- Ti3CN2 (P21/m), -2% biaxial strain in the (001) plane: DFT (PBE) density of states N(E) averaged over approximately E<sub>F</sub> ± 0.4 eV 0.351 states/eV per atom, energy relative to the unstrained structure 14.87 meV/atom, mean in-plane stress σ<sub>∥</sub> (positive = tensile) -12.32 GPa
- FeIr<sub>3</sub> (Pm-3m): DFT (PBE) (remark: not the ground state; doubtful) mean Fermi speed 2.987 10⁵ m/s
- Zn<sub>7</sub>S<sub>5</sub>Se<sub>2</sub> (I-4m2): PET-MAD-S 1.6+D3(BJ) (machine-learned potential) bulk modulus 73 GPa
- AlBAs<sub>2</sub> (P-3m1): optB86b-vdW density of states N(E) averaged over approximately E<sub>F</sub> ± 0.2 eV 0.346 states/eV per atom
- Na<sub>2</sub>Cd<sub>3</sub>Te<sub>4</sub> (P-43m), at 1.5 GPa: DFT (PBEsol) lowest optical-branch frequency at the BZ center (negative for an imaginary mode) 30.63 cm^-1
- Ge2S3Se (P3m1), on the lattice of Sn2S3Se: PBE+D3(BJ) nearest-neighbor distance averaged over all atoms 2.536 Å, average nearest-neighbor distance at the 6-coordinate Ge site 2.543 Å
- Ge<sub>3</sub>Si (C2/m), -1% biaxial strain in the (001) plane: GFN1-xTB (tight binding) volume per atom 23 A^3/atom
- sodium iodide (Fm-3m): GW (G0W0 from LDA) calculated minimum vertical band gap 5.624 eV [expt.: optical gap 5.6 eV (lowest absorption peak)]
- S-MgCuAl<sub>2</sub>, +1.5% shear strain between [100] and [010]: DFT (PBE) nearest-neighbor distance averaged over all atoms 2.547 Å, shortest center-to-vertex distance in the Al coordination polyhedron 2.513 Å, largest Al–ligand distance in the first coordination shell 3.149 Å
- WMoS<sub>4</sub>, atomically thin sheet: DFT-LDA EA 4.2 eV
- SbBP<sub>2</sub> (P3m1), on the lattice of AlBP2: DFT (PBEsol) lowest optical-branch frequency at the BZ center (negative for an imaginary mode) -121.0 cm^-1
- gallium(II) selenide, atomically thin sheet: HSE06+D3(BJ) EA 3.6 eV
- Li<sub>2</sub>NiV<sub>3</sub>O<sub>8</sub> (P31c): PBE+U a-axis length 5.876 Å, cell length c 9.712 Å
- RuCoNi (C2/m), +3% uniaxial strain along [010]: DFT (r2SCAN) a-axis length 9.154 Å, cell length b 2.709 Å, cell length c 6.009 Å, volumetric mass density 10.16 g/cc, nearest-neighbor distance averaged over all atoms 2.467 Å, shortest center-to-vertex distance in the Ru coordination polyhedron 2.545 Å
- rock-salt silver(I) iodide: revPBE+D3(BJ) effective mass of electrons 0.26 m_0 [expt.: AgI (phase not stated): electron mass 0.53 m_e (weighted average over directions)]
- Y<sub>2</sub>CdSe<sub>4</sub> (P3m1), at 0.5 GPa: revTPSS volume per atom 33 A^3/atom